Computed values

* α-vanadia [Pmmn]: r2SCAN+rVV10 lattice constant a 3.535 Å, lattice constant b 11.564 Å, lattice constant c 4.222 Å [experiment: a = 3.562 Å (12 K, X-ray powder diffraction, on the paper's own axes)]
* half-Heusler HfPdSn: r2SCAN, corrected for spin-orbit coupling energy of formation -0.77 eV per atom
* silver indium ditelluride [I-42d]: revPBE volume 36.2 Å³ per atom [experiment: volume 33.02 Å³/atom (diffraction)]
* 2H-molybdenum(IV) selenide: DFT (LDA) lattice constant a 3.248 Å, lattice constant c 12.741 Å [experiment: a = 3.289, c = 12.92 Å (2H, powder X-ray diffraction)]
* tistarite (dititanium trioxide): r2SCAN+D4 longitudinal speed of sound 8.85 km/s, transverse speed of sound 4.58 km/s, Debye temperature 701 K [experiment: longitudinal speed of sound 8.523 km/s (α-Al2O3 type, 300 K, Hill average of single-crystal constants, ultrasonic pulse), transverse speed of sound 4.529 km/s (α-Al2O3 type, 300 K, Hill average of single-crystal constants, ultrasonic pulse), Debye temperature 691.7 K (α-Al2O3 type (trigonal), single crystal, 296 K, from elastic constants, from Hill average moduli, ultrasonic pulse)]
* marcasite-type iron diselenide: r2SCAN+rVV10 energy of formation -0.34 eV per atom [experiment: formation enthalpy -109 kJ/mol (give or take 0.052, at 298 K)]
* Na [Im-3m]: MS2 lattice constant a 4.195 Å [experiment: a = 4.28 Å (bcc, 298 K)]
* NaLiHSiB3O8 [P21/c]: AM05 elastic constant C33 119 GPa, elastic constant C44 31.4 GPa, elastic constant C66 27.1 GPa